According to HSE12, As4 Ga3 In3 Sb2 [#8] has a hole eff. mass (directional harmonic avg.) of 0.112 m0.
At the r2SCAN level, ordered Sc$_{0.8}$In$_{0.2}$N [#71] shows a v$_t$ (polycrystal) of 5.306 km/s and an elastic Debye temperature θ$_D$ of 769.0 K.
At the r2SCAN level, zinc-blende beryllia shows an average volume per atom of 7 A^3/atom. In experiments on BeO (P63mc), the volume is 6.90 Å³/atom (diffraction).
At the PBEsol level, the Fe-Co compound FeCo$_5$ [#189] shows an average volume per atom of 11 A^3/atom.
According to LDA, the Cr-Mo compound CrMo$_4$ [#166] has an average DOS within approximately ±0.2 eV of the Fermi level of 0.697 states/eV per atom.
At the PET-MAD-S 1.6 (machine-learned potential) level, Ag3 Al2 Au3 Ga1 Y3 [#44] ([001] axis strained uniaxially by +1.2%) shows an average volume per atom of 20 A^3/atom.
According to LDA, the Hf-V-Ru compound Hf$_4$VRu [#123] (remark: not the ground state) has a magnetic moment per atom of 0.4 μ_B/atom.
At the MACE-MPA-0 (machine-learned potential) level, CuHg$_2$AlTe$_4$ (copper mercury aluminum telluride) [#121] (remark: without LO-TO splitting) shows a maximum zone-center phonon frequency (no LO-TO splitting) of 253 1/cm.
At the optPBE-vdW level, orthorhombic silicon(IV) sulfide [#72] ([100] axis strained uniaxially by +1.5%) shows an average volume per atom of 26 A^3/atom. When unstrained SiS2 (Ibam) is measured, the volume is 24.65 Å³/atom (diffraction).
At the HISS level, Ba$_2$MoZnN (barium molybdenum zinc nitride) [#123] (remark: doubtful) shows an average volume per atom of 28 A^3/atom.
At the r2SCAN level, As2 Bi1 Cd2 Sb1 Sn2 [#5] shows a lowest optical-branch frequency at the BZ center (negative for an imaginary mode) of 33.93 1/cm.
At the optB88-vdW level, Ba2AuIn3 [Cm] (at 8 GPa) shows an average DOS within approximately ±0.2 eV of the Fermi level of 0.677 states/eV per atom.
At the PBEsol level, strontium metavanadate [#12] (at 2 gigapascals) shows a lowest optical-branch frequency at the BZ center (negative for an imaginary mode) of 99.70 1/cm, an average high-frequency dielectric constant of 5.211 and a n$_∞$ (orientational average) of 2.283.
At the WC level, Zr$_2$SnN (zirconium tin nitride) [#166] shows an average DOS within approximately ±0.2 eV of the Fermi level of 0.493 states/eV per atom and an average Fermi velocity of 5.650 10⁵ m/s.
At the r2SCAN level, ScCu$_2$YO$_4$ (scandium copper yttrium oxide) [#164] shows an E$_f$ of -2.6 eV atom⁻¹.
According to r2SCAN, Li5NBr2 [Immm] (at 12 GPa) has a lattice parameter a of 3.702 Å, a cell length b of 5.459 Å, a unit-cell edge length c of 10.49 Å, a crystal density of 3.265 g/cm^3, an average distance from each atom to its closest neighbor of 1.969 Å and a distance from nitrogen to the closest atom in its first coordination shell of 1.814 Å. In experiments on Li5NBr2 (Immm), a = 6.024, b = 11.796, c = 3.907 Å (powder X-ray diffraction, on the paper's own axes).